Computed values

Q: What does DFT (PBE) give for a slab cut parallel to the (0001) plane of ruthenium metal (about 9 Å thick, with Fe for the outermost Ru)?
A: The avg. NN distance r_NN is 2.576 Å, the thickness d from the bottommost to the topmost atom is 6.192 Å and the distance from a substituent to the closest unsubstituted atom of the slab is 2.576 Å.

Task: estimate the DFT (LDA) result for Va_Zn (q = 0) in double perovskite Ba₂ZnMoO₆ (40-atom cell, from the pure elements) (remark: doubtful: it includes the strain energy of another functional's geometry).
Answer: formation energy E_f 6.30 eV

Experiment gives NaBr (Fm-3m) an electron affinity of 0.4 eV (experimental parameter quoted from the review by Poole et al.).
Q: What does DFT (PBEsol) give for the (001) rock-salt sodium bromide surface (14.8 Å film)?
A: The electron affinity χ is 2.19 eV.

Q: What does DFT (LDA) give for a 2D sheet of Sn₂GeS₂Se₄ in Cm, #8 (2 layers) (remark: doubtful)?
A: The electron affinity χ is 5.48 eV.

Task: estimate the HSEsol result for Ag substituting for Zn (4-fold site) in Zn2Mn3O8 in P63mc (1 in 4).
Answer: calculated largest E_g near the Fermi energy 1.034 eV, calculated energy gap between occupied and unoccupied states 0.000 eV, total spin moment m_s of the cell 17 μB and largest local magnetic moment (spin contribution) 3.040 μB

Q: What does r²SCAN+rVV10 give for the (11-20) aluminum monoxycarbide surface in P-6m2, #187 (8.6 Å film)?
A: The electron affinity χ is 2.66 eV.

Q: What does DFT (PBEsol) give for Al substituting for C (site 1 of 2) in SiCO4 in P1 (1 in 4)?
A: The total spin moment m_s of the cell is 1 μB and the largest local magnetic moment (spin contribution) is 0.108 μB.

Task: estimate the RPBE result for the (100) zirconium orthosilicate surface in I-4m2, #119 (7.4 Å film).
Answer: electron affinity χ 2.48 eV

Q: What does DFT (PBEsol) give for TiTaC₂ in Pmmn, #59?
A: The electronic DOS in a window of about ±0.4 eV centered on the Fermi energy is 0.298 states/eV per atom.

Task: estimate the DFT (PBE) result for a 2D sheet of ordered InTe₀.₅Se₀.₂₅S₀.₂₅.
Answer: mixing enthalpy ΔH_mix with respect to In₄Se₃S and In₄Te₃S in the same 2D structure -0.191 meV/atom

Task: estimate the DFT (r2SCAN) result for the (0001) surface of TaGe2 in P6222 (9.0 Å film).
Answer: WF 4.37 eV

Q: What does DFT (PBEsol) give for the (001) surface of rock-salt PbS in Fm-3m (5.9 Å film)?
A: The surface energy γ is 0.19 J/m².

Q: What does r²SCAN+rVV10 give for the (100) TiNb₂Al₉ surface in C2/m, #12 (6.8 Å film)?
A: The electronic DOS in a window of about ±0.2 eV centered on the Fermi energy is 0.594 states/eV per atom.

Q: What does PW91 give for cadmium germanium nitride in P3m1, #156?
A: The calculated bandgap is 0.00 eV.

Task: estimate the DFT (r2SCAN) result for the (11-20) ordered Ge₀.₇₅Si₀.₂₅ surface in R3m, #160 (4.0 Å film, hydrogen-capped).
Answer: slab thickness between the outermost non-H nuclei 1.964 Å and d_min (non-H atoms only) 2.378 Å

Q: What does DFT (PBE) give for the (010) surface of Sb4Se3Te3 in C2/m (8.3 Å film) (remark: doubtful: it includes the strain energy of another functional's geometry)?
A: The surface energy γ is 0.20 J/m².

Measurements on Mg0.25Zn0.75O (alloy, wurtzite, P63mc) find a band gap of 3.8 eV (film, 300 K, optical absorption).
Q: What does DFT (PBE) give for Al_Zn (site 2 of 3) in ordered Mg₀.₂₅Zn₀.₇₅O in Cm, #8 (1 in 12)?
A: The calculated largest E_g near the Fermi energy is 1.099 eV and the calculated energy gap between occupied and unoccupied states is 0.000 eV.

Task: estimate the MACE-MPA-0 (machine-learned potential) result for ordered In₀.₄Al₀.₆As in Imm2, #44.
Answer: B_0 66 GPa

Q: What does DFT (r2SCAN) give for Va_Pd (q = 0) (site 1 of 3) in tetragonal palladium(II) sulfide (32-atom cell, Pd-rich)?
A: The formation energy E_f is 2.66 eV.

Q: What does DFT (PBEsol) give for Sn substituting for Si in tetragonal WSi2 in I4/mmm (under +2% of biaxial strain in the (001) plane, 25% Sn)?
A: The electronic DOS in a window of about ±0.4 eV centered on the Fermi energy is 0.180 states/eV per atom.

Q: What does DFT (PBE) give for a 2D sheet of SnGe₅S₃Se₃ (remark: doubtful: the k-points may have missed a band edge, or a crossing of bands)?
A: The electron affinity χ is 3.42 eV.

Q: What does PET-OMat-S (machine-learned potential) give for Hg₂ZnTe₃ in Imm2, #44?
A: The B_0 is 35 GPa.

Q: What does DFT (PBE) give for the (11-20) surface of In2AlSb2As in P3m1 (8.9 Å film) (remark: doubtful: it includes the strain energy of another functional's geometry)?
A: The surface energy γ is 0.39 J/m².

Task: estimate the PBE+D3(BJ) result for a sheet of TaS2 in R-3m (1 layer).
Answer: heat of formation -1.06 eV atom⁻¹

Task: estimate the DFT (r2SCAN) result for the (11-20) Si₅CGe₄ surface in R3m, #160 (5.6 Å film) (remark: doubtful: it includes the strain energy of another functional's geometry).
Answer: surface energy γ 0.96 J/m²

Experiment gives TiO2 (phase not stated) an electron affinity of 4.1 eV.
Task: estimate the DFT (PBE) result for the (010) baddeleyite titania surface (9.7 Å film).
Answer: electron affinity χ 2.19 eV

Q: What does DFT (PBEsol) give for the (001) rock-salt indium(III) nitride surface (13.9 Å film)?
A: The avg. NN distance r_NN is 2.312 Å, the film thickness t from the outermost nuclear positions is 11.60 Å and the shortest interatomic distance is 2.302 Å.

Q: What does r²SCAN+D3(BJ)-ATM give for ordered Sc₀.₇₅Al₀.₂₅N in R-3m, #166?
A: The volume is 10.5 A^3/atom.

Task: estimate the hybrid DFT (HSE06) result for vacancy-ordered double perovskite rubidium hexabromostannate.
Answer: calculated bandgap 2.33 eV

Measurements on GeBi2Te4 (R-3m) find a band gap of 0.2 eV (0 K).
Task: estimate the LDA+SOC result for GeBi₂Te₄ in R3m, #160.
Answer: calculated bandgap 0.00 eV

Task: estimate the PET-OMat-S (machine-learned potential) result for ordered Sn₀.₅Si₁.₅GeC in P3m1, #156.
Answer: heat of formation 0.38 eV atom⁻¹

Q: What does DFT (r2SCAN) give for Sb_Zn (4-fold site) in Zn₂Sn₃O₈ in P6₃mc, #186 (1 in 4) (remark: doubtful)?
A: The cell parameter along the c axis is 9.322 Å.